First-principles data

Compound  Symmetry  experiment  Method  Remark  Result
NaCaMnO4  Fdd2, no. 43  -  r²SCAN  the magnetic order is undecided  highest magnetic moment on any atom 1.47 Bohr magnetons; saturation magnetic polarisation Js 0.24 T; FM stabilisation energy against the most favourable competing order 0.0 meV per magnetic atom
CoNiAs  F-43m, no. 216  -  r²SCAN  -  highest magnetic moment on any atom 1.13 Bohr magnetons; saturation magnetic polarisation Js 0.00 T; abs(P(EF)) 0.0 %; FM stabilisation energy against the most favourable competing order -70 meV per magnetic atom
CrWO4  C2/m, no. 12  -  r²SCAN  -  net spin moment 0.00 Bohr magnetons per atom
V2O5  I213  V2O5 (phase not stated): optical gap 2.2 eV (undoped)  HSE06  -  theoretical Eg 4.58 eV
Sr5Ca2Al7  R-3m, no. 166  -  r²SCAN  -  crystallographic density Dx 2.89 g/cc; E_compound − E_competing phases 45 meV atom⁻¹; E_coh 2.96 eV/atom; density of states at the Fermi level 0.65 per eV per atom
CuCoO(PO4)  Imma, no. 74  -  r²SCAN+U  -  highest magnetic moment on any atom 2.39 Bohr magnetons; saturation magnetic polarisation Js 0.14 T; abs(P(EF)) 98 %; FM stabilisation energy against the most favourable competing order -87 meV per magnetic atom
ferroelectric orthorhombic hafnium(IV) oxide  -  HfO2 (P21/c): volume 11.53 Å³/atom (diffraction)  r²SCAN, at 300 K with vibrations  -  r2SCAN volume at 300 K including vibrational effects 11.23 Å³/atom
potassium calcium bromide (KCaBr3)  Cmcm, no. 63  -  GGA-PBE  -  E_f -1.96 eV/atom